When cubic LaAlO3 (space group Pm-3m) (-1% biaxial strain in the (111) plane) is calculated with PBE+D4 (remark: doubtful), the hole effective mass (harmonic mean over directions) is 0.910 m₀.

We ran DFT-PBE on monoclinic HfTi3Ge2Si6 (space group P2) (biaxial ε_∥ = +1.5%, (001) plane) and found that its lattice constant a is 5.005 Å, its b lattice parameter is 8.595 Å, its length of lattice vector c is 5.025 Å, its volumetric mass density is 5.633 g/cc, its average nearest-neighbor distance is 2.601 Å and its shortest Si–neighbor distance in the first coordination shell is 2.577 Å.

When trigonal Hg2AsCl (space group P3m1) is calculated with DFT-PBEsol, the mean atomic volume is 26.1 Å3/atom.

We ran DFT (LDA) on TaNbN2 (space group P321) (remark: doubtful: it includes the strain energy of another functional's geometry) and found that its E_f is -1.57 eV per atom.

When orthorhombic SnGe2SiO8 (space group Cmm2) (biaxial ε_∥ = -1%, (001) plane) is calculated with HSE06@PBE, the theoretical band gap is 3.32 eV.

When hexagonal tungsten phosphide (space group P-6m2) is calculated with PBEsol+SOC, the density of electronic states g(E) within roughly 0.2 eV on either side of the Fermi level is 0.379 states/eV per atom and the ⟨v_F⟩ is 6.787 10⁵ m/s.

We ran DFT-PBE on orthorhombic PbGeO4 (space group Cmmm) and found that its bulk modulus is 154 GPa.

When hexagonal phosphorus triiodide (space group P63) is calculated with SevenNet-l3i5+D3(BJ) (machine-learned potential), the mean atomic volume is 38.0 Å3/atom.

We ran GW (G₀W₀@PBE) on Nowotny–Juza lithium zinc nitride (biaxial ε_∥ = -0.8%, (110) plane) and found that its theoretical lowest direct bandgap is 1.488 eV. Experiment gives unstrained LiZnN (F-43m) a band gap of 1.98 eV (photoacoustic spectroscopy).

We ran MACE-MPA-0 (machine-learned potential) on hexagonal TiMn2 (space group P63/mmc) ((0001) plane strained biaxially by +2.4%, remaining dimensions unchanged) and found that its strain energy is 17.32 meV/atom and its mean biaxial stress (tension positive) is 8.713 GPa.

When PtPdSi (space group Amm2) is calculated with PET-MAD-S 1.6 (machine-learned potential), the Voigt–Reuss–Hill shear modulus is 39.78 GPa and the modulus of elasticity (Hill average) is 111.4 GPa.

When a nanosheet of MgSn2O3 is calculated with HSE06@PBE, the conduction band minimum below the vacuum level is 2.40 eV.